First-principles data

Compound & Symmetry & System & lab value & Theory & Remark & Result \\
\hline
LaAl$_{4}$ intermetallic & I4/mmm, no. 139 & on the lattice of SrAl4 & - & PET-OMat-S (machine-learned potential) & - & lowest ω$_{opt}$(Γ) (< 0 if imaginary) 89.24 cm-1 \\
Ag$_{2}$PdSn intermetallic & Pmmn, no. 59 & - & - & PET-OMat-S (machine-learned potential) & - & lowest ω$_{opt}$(Γ) (< 0 if imaginary) 39.74 cm-1 \\
VFeSb (vanadium iron antimonide) & F$\bar{4}$3m, no. 216 & - & - & PBE+U & - & lowest ω$_{opt}$(Γ) (< 0 if imaginary) 219.4 cm-1 \\
PtPdCo2Ge4 & Pm & - & - & PET-OMat-S (machine-learned potential) & - & lowest ω$_{opt}$(Γ) (< 0 if imaginary) 75.96 cm-1 \\
SrTiO$_{3}$ (strontium titanium oxide) & P4mm, no. 99 & - & SrTiO3 (Pm-3m): electronic permittivity = 6.1 (from refractive index squared); SrTiO3 (cubic, Pm-3m): refractive index = 2.409 (at 589 nm, synthetic); SrTiO3 (phase not stated): size of the birefringence = 0.001 (single crystal, 99% 18O-substituted, ferroelectric, approximate low-temperature maximum, zero field, rotating analyzer) & r2SCAN meta-GGA & - & lowest ω$_{opt}$(Γ) (< 0 if imaginary) -72.41 cm-1; mean high-frequency relative permittivity 5.601; mean long-wavelength refractive index 2.367; extraordinary minus ordinary refractive index -0.013 \\
WZ GaAs & - & +3.6% uniaxial strain along [0001], other dimensions held & - & DFT (PBEsol) & - & lowest ω$_{opt}$(Γ) (< 0 if imaginary) 60.50 cm-1 \\
alpha-Bi$_{2}$Se$_{3}$ & - & - & - & r2SCAN+rVV10 & - & lowest ω$_{opt}$(Γ) (< 0 if imaginary) 40.25 cm-1 \\
orthorhombic CrNa$_{2}$O$_{4}$ & - & - & - & DFT (PBE) & doubtful & lowest ω$_{opt}$(Γ) (< 0 if imaginary) 51.47 cm-1 \\
trigonal Te & P3$_{2}$21, no. 154 & - & - & r2SCAN+D3(BJ) & - & lowest ω$_{opt}$(Γ) (< 0 if imaginary) 88.13 cm-1 \\
HfS$_{2}$ (hafnium sulfide) & - & 2D sheet, +3% uniaxial strain in its plane, at right angles to a shortest lattice vector & - & MACE-MPA-0 (machine-learned potential) & - & lowest ω$_{opt}$(Γ) (< 0 if imaginary) 142.1 cm-1 \\
MgO (magnesium oxide) & - & +1.5% uniaxial strain along [110] & unstrained MgO (Fm-3m): refractive index = 1.74 (at 589 nm); unstrained MgO (rocksalt, Fm-3m): electronic permittivity = 2.95 (single crystal, 295 K, infrared reflectance) & DFT (PBE) & - & lowest ω$_{opt}$(Γ) (< 0 if imaginary) 349.4 cm-1; mean high-frequency relative permittivity 3.177; mean long-wavelength refractive index 1.782 \\
GeSSe & P3m1, no. 156 & +1% uniaxial strain along [1-100] & - & PBE+D3 & - & lowest ω$_{opt}$(Γ) (< 0 if imaginary) 145.0 cm-1 \\
PbSi5 & P3m1 & - & - & DFT-LDA & - & lowest ω$_{opt}$(Γ) (< 0 if imaginary) 58.28 cm-1 \\
ScZrCo$_{4}$ intermetallic & F$\bar{4}$3m, no. 216 & - & - & SevenNet-0 (machine-learned potential) & - & lowest ω$_{opt}$(Γ) (< 0 if imaginary) 105.0 cm-1 \\
ordered Hf$_{0.25}$Zr$_{0.25}$Ti$_{0.5}$Re$_{2}$ & P3m1, no. 156 & - & - & PET-OMat-S (machine-learned potential) & - & lowest ω$_{opt}$(Γ) (< 0 if imaginary) 66.21 cm-1 \\
ordered Cd$_{0.5}$Hg$_{0.5}$Se$_{0.5}$Te$_{0.5}$ & R3m, no. 160 & +2% biaxial strain in the (0001) plane & - & DFT (PBE) & - & lowest ω$_{opt}$(Γ) (< 0 if imaginary) 26.06 cm-1 \\